Simulation summary

MACE-MPA-0 (machine-learned potential) run on Mg2ZnCd5O8 in Cm finished: atomic volume = 15.1 A^3/atom
PET-OMAD-S (machine-learned potential) run on Hf4CN3 in Pm-3m finished: atomic volume = 11.6 A^3/atom
optB88-vdW run on Ta3Nb4W in Pmmm finished: atomic volume = 17.8 A^3/atom
revPBE run on Co3IrGa12 in Amm2 finished: atomic volume = 17.0 A^3/atom
MACE-MPA-0 (machine-learned potential) run on KLaTi2O6 in I-42m finished: atomic volume = 12.1 A^3/atom
GGA-PBE run on L1₁-ordered PtCu finished: atomic volume = 14.0 A^3/atom
optB88-vdW run on Zr3Cu2Au2Pb2 in Amm2 finished: atomic volume = 20.0 A^3/atom
GFN1-xTB (tight binding) run on luzonite-type In0.25Ga0.75P in P-43m finished: atomic volume = 23.1 A^3/atom
revPBE+D3 run on Na in Im-3m finished: atomic volume = 38.6 A^3/atom; vs measured: volume = 37.71 Å³/atom (5 K, diffraction)
PET-OMat-S (machine-learned potential) run on KInTe2 in I4/mcm finished: atomic volume = 36.4 A^3/atom; vs measured: volume = 33.78 Å³/atom (296 K, diffraction)
GGA-PBE run on NiFe in R-3m finished: atomic volume = 11.3 A^3/atom; vs measured: NiFe (P4/mmm): volume = 11.49 Å³/atom (diffraction)
PET-MAD-S 1.6+D3(BJ) (machine-learned potential) run on In2SeS in P63mc finished: atomic volume = 27.8 A^3/atom
GGA-PBEsol run on Ta2V2C3N in Fmm2 finished: atomic volume = 10.1 A^3/atom
GGA-PBEsol run on ordered Ge0.5Si0.5O2 in C2221 finished: atomic volume = 14.6 A^3/atom
GGA-PBEsol run on BaWO4 in I41/amd finished: atomic volume = 19.0 A^3/atom
rev-vdW-DF2 run on InGeSbTe4 in R3m finished: atomic volume = 30.0 A^3/atom
r2SCAN meta-GGA run on PtAs2 in P-3m1 finished: atomic volume = 18.5 A^3/atom; vs measured: PtAs2 (Pa-3): volume = 17.70 Å³/atom (diffraction)
GGA-PBEsol run on cubic perovskite BaTiO3 finished: atomic volume = 12.6 A^3/atom; vs measured: volume = 12.87 Å³/atom (diffraction)
RPBE+D3 run on Bi2SSeTe in R3m finished: atomic volume = 30.5 A^3/atom
PET-OMat-S (machine-learned potential) run on CoCuAl2 in P4/mmm finished: atomic volume = 12.4 A^3/atom
DFT-LDA run on MnMoO4 in P2/c (remark: not the ground state) finished: atomic volume = 9.5 A^3/atom; vs measured: MnMoO4 (C2/m): volume = 14.23 Å³/atom (diffraction)
PET-MAD-S 1.6 (machine-learned potential) run on K4AgAuSb2 in C2/m finished: atomic volume = 34.0 A^3/atom
GGA-PBE run on In3PAsSb in Imm2 finished: atomic volume = 30.7 A^3/atom
GGA-PBE run on SnPb2Mg3Se6 in C2/m finished: atomic volume = 25.1 A^3/atom